Calculations on Ag4CdHgBr8 in Amm2 with optB88-vdW yield a volume of 31.0 Å³ per atom. Calculations on ScLaO2Se in Cmcm with r²SCAN yield a volume of 18.1 Å³ per atom. With r2SCAN+rVV10+SOC, we obtain for Co6Hf3B3Si2Ge in Fmm2 (-2.25% biaxial strain parallel to (001)) a volume of 11.3 Å³ per atom. Calculations on Ta5Sb in P2/m with MS-B86bl yield a volume of 18.2 Å³ per atom. Calculations on NS2 in P4_2nm with rev-vdW-DF2 yield a volume of 19.5 Å³ per atom. With r2SCAN+rVV10, we obtain for WSnS2Se2 in P-3m1 a volume of 21.9 Å³ per atom. Calculations on Pt4Hf2Mg2SbAs3 in C2 with r²SCAN yield a volume of 19.6 Å³ per atom. In the lab, AuCaP (P63/mmc) shows a volume of 20.47 Å³/atom (diffraction). Calculations on AuCaP in I-4m2 with GGA-PBEsol yield a volume of 20.8 Å³ per atom. Calculations on AgAu8 in I4/mmm with PET-OMat-S (machine-learned potential) yield a volume of 18.0 Å³ per atom. With r2SCAN+SOC, we obtain for BiScBa2N6 in P4/mmm (+2.4% [110] uniaxial strain) a volume of 16.2 Å³ per atom. Calculations on AgPt in Pm-3m with PET-MAD-S 1.6 (machine-learned potential) yield a volume of 16.4 Å³ per atom. Calculations on SnK2I6 in Fm-3m with PET-MAD-S 1.6 (machine-learned potential) yield a volume of 42.6 Å³ per atom. With PET-MAD-S 1.6 (machine-learned potential), we obtain for Zn4SSe2Te in Pmm2 a volume of 23.2 Å³ per atom. With r2SCAN+D4, we obtain for NaHSe in P4/nmm a volume of 21.2 Å³ per atom. With LDA, we obtain for GeSi4C in P3m1 a volume of 15.9 Å³ per atom. Calculations on Rb2TeSeS4 in P1 (-2.4% uniaxial strain along [001]) with GGA-PBEsol yield a volume of 30.1 Å³ per atom.